HSE06 hybrid DFT run on TiZnBi, (001) film, about 14 Å thick ({001} on the underlying tetragonal axes) finished: computed electronic band gap = 0.00 eV
TM run on AlPd3 in P4/mbm, #127 finished: ΔHf = -0.61 eV per atom
DFT-LDA run on Zn2AgPt2, film, in (100) orientation,, ≈7-Å-thick layer with the outermost Pt substituted by Rh, indices in the ordered crystal's lattice basis finished: density of states N(E) averaged over approximately EF ± 0.2 eV = 0.799 states/eV per atom
HSE06 hybrid DFT run on IrGe4 in P3_121, #152, substitutional Re impurity at the Ge site (site 2 of 3), substitution level 1/24 finished: density of states N(E) averaged over approximately EF ± 0.4 eV = 0.243 states/eV per atom
DFT-LDA run on ScCaSe2 (11-20) surface in R-3m, #166, 5.9 Å thick film finished: density of states N(E) averaged over approximately EF ± 0.2 eV = 0.620 states/eV per atom
DFT-LDA run on YNiAl3 in Pnma, (010) surface, 4.0 Å film finished: density of states N(E) averaged over approximately EF ± 0.2 eV = 0.948 states/eV per atom
r2SCAN meta-GGA run on Si3C in Cmcm, (001) surface, 10.0 Å film finished: density of states N(E) averaged over approximately EF ± 0.2 eV = 0.228 states/eV per atom
DFT (PBEsol) run on Au2In6Sn in P-3m1 (remark: without LO-TO splitting) finished: maximum zone-center phonon frequency (no LO-TO splitting) = 130 cm^-1
r2SCAN meta-GGA run on YFeF6 in Fm-3m finished: computed electronic band gap = 2.85 eV
r2SCAN meta-GGA run on terlinguaite (Hg2OCl), neutral O vacancy defect, 32-atom supercell finished: mean outward displacement of first-shell atoms from the defect site = -0.075 Å, displacement d_max of the most displaced host atom = 0.608 Å
r2SCAN meta-GGA run on Ni4Pt3 in R-3m, #166 finished: density of states N(E) averaged over approximately EF ± 0.2 eV = 0.788 states/eV per atom, spin polarization around the Fermi energy = -37.14 %, largest local magnetic moment (spin contribution) = 0.996 Bohr magnetons
HSE06 hybrid DFT run on NbMo in P4/nmm, (100) surface, 4.5 Å film (remark: doubtful: it includes the strain energy of another functional's geometry) finished: surface energy σ = 2.78 J/m^2
MEAM (force field) run on VPt3 in Pm-3m finished: mean atomic volume = 14.4 Å3/atom; vs experimental value: volume = 14.49 Å³/atom (diffraction)
r2SCAN+rVV10 run on Al4Ru6MoCr in Amm2, #38 finished: magnetic moment per atom = 0.16 μ_B/atom
BLYP run on ordered W0.5Mo0.5Ru3 in P-3m1, #164, neutral Mo on the W site, 48-atom supercell, elemental reference states (remark: doubtful: it includes the strain energy of another functional's geometry) finished: E_form = -0.03 eV
BEEF-vdW run on Bi2AuSr, film, in (100) orientation,, ≈7-Å-thick layer with the outermost Sr substituted by Ca, indices in the ordered crystal's lattice basis finished: density of states N(E) averaged over approximately EF ± 0.2 eV = 0.596 states/eV per atom
DFT (PBEsol) run on Ga3ZnMo2Ta4 in Amm2, #38 finished: mean atomic volume = 15.8 Å3/atom
DFT (PBEsol) run on RbHgTlCl6 in P312, neutral Tl interstitial, 27-atom cell, from the pure elements finished: E_form = -0.28 eV
r2SCAN meta-GGA run on strontium dialuminate in C2/c, #15, substitutional Nb impurity at the Sr site, substitution level 1/4 finished: total spin magnetic moment of the cell = 3 Bohr magnetons, largest local magnetic moment (spin contribution) = 1.773 Bohr magnetons
r2SCAN+rVV10 run on Bi2MnNiO6 in P21/c, Sb substituting for Bi, 1 in 8 finished: total spin magnetic moment of the cell = 20 Bohr magnetons, largest local magnetic moment (spin contribution) = 2.727 Bohr magnetons
DFT (PBEsol) run on MgLaSn in P4/nmm, (100) surface, 4.6 Å film finished: density of states N(E) averaged over approximately EF ± 0.2 eV = 0.971 states/eV per atom
DFT (PBEsol) run on chalcopyrite magnesium silicon arsenide in I-42d, #122, substitutional Pd impurity at the Si site, substitution level 1/16 (remark: doubtful: the moment doesn't fit the electron count, so bands are partly filled on this k-mesh) finished: total spin magnetic moment of the cell = 1.5 Bohr magnetons, largest local magnetic moment (spin contribution) = 0.274 Bohr magnetons
HSE06 hybrid DFT run on Al2GaIn4P7 in Imm2, #44 finished: computed largest energy gap near the Fermi level = 1.975 eV, computed energy gap between occupied and unoccupied states = 1.975 eV
BEEF-vdW run on GaCuPd (100) surface in I4mm, #107, 4.6 Å thick film finished: density of states N(E) averaged over approximately EF ± 0.2 eV = 0.443 states/eV per atom